CoFe7N2 (P4/mmm); r2SCAN; net spin moment: 2.1 μB/atom
VO (I4/mmm, No. 139), pressurized to 4 GPa; PBE; net spin moment: 0.0 μB/atom
CuIn2O4 (Fd-3m); HSE06; net spin moment: 0.1 μB/atom
SrNiF4 (Cmc2_1, No. 36); r2SCAN; net spin moment: 0.0 μB/atom
CdI2-type FeBr2, uniaxial [11-20] strain of -1%; r2SCAN+rVV10; net spin moment: 1.3 μB/atom; vs measured: unstrained FeBr2 (P-3m1): saturation moment per atom 1.416 μB (in a saturating field, 4.2 K, magnetization above the metamagnetic transition at 3.15 T)
VReS3Te (P3m1, No. 156); LDA; net spin moment: 0.1 μB/atom
CoPtPd2Ni4 (P4mm); PBEsol; net spin moment: 0.7 μB/atom
Fe2Se3O9 (P6_3/m, No. 176); PBE+U; net spin moment: 0.0 μB/atom
Ti2MnRu (P4/mmm, No. 123); PBE; net spin moment: 0.1 μB/atom
W3Mn (R-3m), on the lattice of W3Re; PBE; net spin moment: 0.4 μB/atom
SrCdCr4O8 (Immm); PBE+U; net spin moment: 0.9 μB/atom
WMoP2Br2 (P-6m2), on the lattice of WMoP2I2; PBE+D3(BJ); net spin moment: 0.1 μB/atom
CoBr2, ultrathin sheet, biaxially strained in plane by +1.5%; HSE06; net spin moment: 1.0 μB/atom
PbVP2O8 (C2/c, No. 15); r2SCAN; net spin moment: 0.1 μB/atom
Cu3Au-type PtNi3; SCAN; net spin moment: 0.7 μB/atom; vs measured: saturation moment per atom 0.415 μB (Cu3Au type, 0 K, ordered state)
ZnMn2Se4 (Fd-3m); PBEsol; net spin moment: 1.1 μB/atom